## orthorhombic Fe3Ni (space group Cmmm, no. 65)
r²SCAN results
modulus of elasticity in shear: 52 GPa
tensile modulus: 144 GPa

## rhombohedral GeTe
HSEsol results
V/N: 26.5 Å3/atom
measured: GeTe (Fm-3m): volume 27.16 Å³/atom (diffraction)

## cubic PtSbAs (space group P213, no. 198), temperature: 300
r²SCAN results
lattice thermal conductivity along the c axis at 300 K (BTE, r2SCAN): 18.06 W m-1 K-1

## scheelite-type HfGeO4, temperature: 300
r²SCAN results
lattice thermal conductivity along the c axis at 300 K (BTE, r2SCAN): 9.62 W m-1 K-1

## rhombohedral LuAgMgTe3 (space group R3m, no. 160)
r²SCAN results
V/N: 31.9 Å3/atom

## cubic CsSrSbO3 (space group P213, no. 198)
r²SCAN results
formation energy per atom: -2.06 eV atom⁻¹

## hexagonal Y3Mg3N5 (space group P63/mmc, no. 194)
r²SCAN results
minimum direct band gap in r2SCAN (starting point of the model): 1.70 eV

## monoclinic Na2AlTaO5 (space group Cc, no. 9)
r²SCAN results
formation energy per atom: -2.84 eV atom⁻¹